Crystal  Symmetry  System  Method  Average volume per atom [Å³/atom]  expt.
Ta-W compound TaW₃  Pm-3n  -  DFT-LDA  16.1  -
magnesium sulfide (MgS)  P4/nmm  at 2 gigapascals  MACE-MPA-0 (machine-learned potential)  19.1  MgS (Fm-3m) at ambient pressure: volume 17.61 Å³/atom (diffraction)
tantalum tungsten molybdenum nitride (TaWMoN₃)  Amm2  -  DFT (PBEsol)  10.2  -
scandium indium gallium nitride (Sc₂In₂GaN₅)  R3m  -0.75% (0001) biaxial strain  BLYP  12.2  -
silver copper chloride (AgCuCl₂)  R-3m  -  PET-MAD-S 1.6 (machine-learned potential)  18.6  -
Lu-Ga-Pb compound LuGaPb  Imma  -  DFT (PBE)  25.2  -
Ga₂Si₂O₇  Fd-3m  at 6 gigapascals  DFT (PBEsol)  8.5  -
Nb₅MoC₃B₃  P3m1  -  DFT (PBE)  11.6  -
Cd₂ZnSeTe₂  Imm2  -  DFT-LDA  29.3  -
GaNbC2  R3m  -  MACE-MPA-0 (machine-learned potential)  13.5  -
Pb₃S₂Te  P-3m1  -  DFT (PBE)  29.7  -
Ge₂SnSiO₈  Immm  -0.8% (010) biaxial strain  rigid-ion Morse (force field)  9.7  -
SiSn  Imm2  -  PET-OMAD-S (machine-learned potential)  28.3  -
Pd  -  -  DFT-LDA  14.1  volume 14.75 Å³/atom (diffraction)
rock-salt CsCl  Fm-3m  -  DFT (PBE)  44.6  volume 43.24 Å³/atom (diffraction)
strontium calcium oxide (SrCaO₂)  P4/mmm  -  DFT (PBEsol)  15.3  -
Pd6TlBBi  P-6  -  SevenNet-l3i5 (machine-learned potential)  16.4  -
hafnium zirconium oxide (Hf₂ZrO₆)  P-3m1  -  SevenNet-0 (machine-learned potential)  11.0  -
SiGe  Pmma  +2.4% (100) biaxial strain  WC  22.5  -
Mg₂GeSiN₄  Pc  ε_[100] = +2.4%, uniaxial  PET-OMAD-S (machine-learned potential)  11.4  -
tin tungsten oxide (SnWO₅)  Pmn2₁  -  CHGNet 0.3.0 (machine-learned potential)  14.6  -
zirconium titanium carbide (Zr₂TiC)  P6₃/mmc  -  SevenNet-0 (machine-learned potential)  17.4  -
SnGeBi₂Te₅  R3m  -  rev-vdW-DF2  33.1  -
lanthanum cobalt manganese silicide (La₂Co₃MnSi₄)  P-4m2  -  DFT (PBE)  16.3  -